{"compound": "GaInSSe", "space_group": "R3m", "system": "2D sheet, 1L", "method": "r2SCAN+D3(BJ)", "calculated bandgap [eV]": 2.34}
{"compound": "(10-11) CdIr4 surface", "space_group": "R-3m", "system": "7.1-Å-thick slab", "method": "DFT-r2SCAN", "calculated bandgap [eV]": 0.00}
{"compound": "O2Ti", "space_group": "P6_222", "expt.": "O2Ti (anatase, I41/amd): band gap = 3.2 eV", "method": "HSE03", "calculated bandgap [eV]": 4.75}
{"compound": "NNb", "system": "thin (11-20)-oriented layer, thickness t ≈ 7 Å", "method": "DFT-PBEsol", "calculated bandgap [eV]": 0.00}
{"compound": "Ga2SeS", "space_group": "R3m", "method": "HSE06@PBE", "calculated bandgap [eV]": 1.81}
{"compound": "ordered Hg0.5Zn0.5O", "space_group": "Cmmm", "method": "DFT-r2SCAN", "calculated bandgap [eV]": 0.00}
{"compound": "GeSiO4", "space_group": "C2221", "system": "(110) surface, 10.1 Å film", "method": "HSE06@PBE", "calculated bandgap [eV]": 5.67}
{"compound": "ordered Ge0.25Sn0.75O2", "space_group": "Immm", "method": "PBE0@PBE", "calculated bandgap [eV]": 3.04}
{"compound": "Mn2ZnAl", "space_group": "P4/mmm", "method": "revPBE", "calculated bandgap [eV]": 0.00}
{"compound": "geikielite (MgO3Ti)", "space_group": "R-3", "expt.": "band gap = 3.7 eV (298 K)", "method": "DFT-PBE", "calculated bandgap [eV]": 3.56}
{"compound": "(110) BeO2Zn surface", "space_group": "I-42d", "system": "9.0-Å-thick slab", "method": "HSE06@PBE", "calculated bandgap [eV]": 4.58}
{"compound": "(100) GeRuS surface", "space_group": "Pmn2_1", "system": "7.4-Å-thick slab", "method": "PBE0@PBE", "calculated bandgap [eV]": 0.43}
{"compound": "rutile SnO2", "space_group": "P42/mnm", "system": "(100) surface, 12.1 Å film", "expt.": "bulk SnO2 (rutile, P42/mnm): band gap = 3.5 eV", "method": "DFT-HSE06", "calculated bandgap [eV]": 2.73}
{"compound": "AlAs3Ga2", "space_group": "P3m1", "method": "DFT-HSE06", "calculated bandgap [eV]": 1.36}
{"compound": "ClNa", "expt.": "band gap = 8.5 eV", "method": "PBE0@PBE", "calculated bandgap [eV]": 7.30}
{"compound": "(11-20) CGe2Si3 surface", "space_group": "P3m1", "system": "7.3-Å-thick slab", "method": "DFT-PBE", "calculated bandgap [eV]": 0.00}
{"compound": "(010) N4Nb2TiZr surface", "space_group": "C2/m", "system": "4.7-Å-thick slab", "method": "DFT-PBE", "calculated bandgap [eV]": 0.00}
{"compound": "(11-20) C2SiW surface", "space_group": "R3m", "system": "6.2-Å-thick slab", "method": "DFT-PBE", "remark": "doubtful: the gap is so narrow that the bands may be crossed or inverted", "calculated bandgap [eV]": 0.09}
{"compound": "ordered InSe0.5S0.5", "space_group": "R3m", "system": "2D sheet, 4 ML", "method": "PBE0@PBE", "calculated bandgap [eV]": 1.92}
{"compound": "stolzite (O4PbW)", "system": "(001) surface plane, 12.3-Å-thick slab", "expt.": "bulk O4PbW (scheelite, I41/a): band gap = 3.9 eV", "method": "HSE06@PBE", "calculated bandgap [eV]": 4.71}
{"compound": "BaCd2Sb2", "space_group": "P-3m1", "system": "(11-20) surface, 9.7 Å film", "method": "PBE+D4", "calculated bandgap [eV]": 0.68}
{"compound": "CoFe", "space_group": "R-3m", "system": "(11-20) surface, 6.3 Å film", "expt.": "bulk CoFe (phase not stated): band gap = 0 eV (metallic, no gap)", "method": "DFT (LDA)", "calculated bandgap [eV]": 0.00}
{"compound": "ordered SnS0.5Se0.5", "space_group": "Pmc2_1", "method": "PBE0@PBE", "calculated bandgap [eV]": 1.65}
{"compound": "Te", "space_group": "Cmmm", "system": "(100) surface, 9.0 Å film", "expt.": "bulk Te (P3121): band gap = 0.33 eV", "method": "DFT-PBEsol", "calculated bandgap [eV]": 0.00}